Task: estimate the PET-OMat-S (machine-learned potential) result for In2 Mg1 N4 Zr1 (I-42m, No. 121).
Answer: arithmetic mean of the Voigt and Reuss shear moduli 50.19 GPa, Young's modulus E in the Hill approximation 132.1 GPa, c11 160.5 GPa, c12 100.8 GPa, c13 98.36 GPa and c33 164.4 GPa

Q: What does PET-OMAD-S (machine-learned potential) give for silver(I) sulfide (P2_12_12_1, No. 19)?
A: The incompressibility is 91 GPa.

Q: What does GGA-PBEsol give for indium(II) sulfide (Pnnm, No. 58) (-4.5% biaxial strain parallel to (010)) (remark: doubtful: it relaxed to a cell whose proportions differ from the given one's by over 8%)?
A: The strain energy is 18.00 meV per atom and the half-trace of the in-plane stress tensor (compression negative) is -2.793 GPa.

Task: estimate the GGA-PBEsol result for Be4 Cd1 Te5 (I-4m2, No. 119).
Answer: θ_D from the mean sound velocity 276.6 K

Task: estimate the GGA-PBEsol result for chalcopyrite cadmium silicon diarsenide (I-42d, No. 122) ([110]–[001] shear strain: +3%).
Answer: computed direct gap E_g,dir 0.532 eV
In experiments on unstrained CdSiAs2 (I-42d), the band gap is 1.6 eV.

Q: What does GGA-PBEsol give for W5Nb3 (Pm)?
A: The θ_D from the mean sound velocity is 297.9 K.

Q: What does PBEsol+SOC give for Cs1 Hg2 Li2 Rb1 Se4 (Cmm2, No. 35) (remark: doubtful: it includes the strain energy of another functional's geometry)?
A: The E_f is -0.9 eV atom⁻¹.

Q: What does HSE give for Ga3 In2 N5 (Imm2, No. 44)?
A: The computed direct gap E_g,dir is 1.584 eV.
In the lab, Ga3 In2 N5 (alloy, P63mc) shows a band gap of 2.05 eV (film, optical transmission).

Q: What does r²SCAN give for Mg2Ru3In (Cmmm) (remark: without LO-TO splitting)?
A: The highest Γ-point phonon frequency is 333 cm⁻¹.

Task: estimate the GGA-PBEsol result for Cu2 Rh1 Sc1 (I4/mmm, No. 139).
Answer: room-temperature resistivity 11 micro-ohm cm

Task: estimate the r²SCAN result for Br6 Sc1 Sn1 Tl1 (P312, No. 149) (-1.5% [1-100] uniaxial strain).
Answer: V/N 36 A^3/atom

Q: What does GGA-PBEsol give for F6 Hg1 Rb2 Zn1 (Fm-3m, No. 225) (remark: without LO-TO splitting)?
A: The highest Γ-point phonon frequency is 482 cm⁻¹.

Task: estimate the MS2 result for Cd2 Y1 (Fd-3m, No. 227).
Answer: E_f -0.3 eV atom⁻¹

Q: What does WC give for Cs1 Ge1 Sb1 (P3m1, No. 156)?
A: The incompressibility is 29 GPa.

Task: estimate the SevenNet-l3i5 (machine-learned potential) result for Ag2 Au3 (C2/m, No. 12) (+1.2% biaxial strain parallel to (001)).
Answer: V/N 18 A^3/atom

Task: estimate the r2SCAN+D3(BJ) result for Al1 Au1 S1 Se1 (Pm, No. 6).
Answer: V/N 23 A^3/atom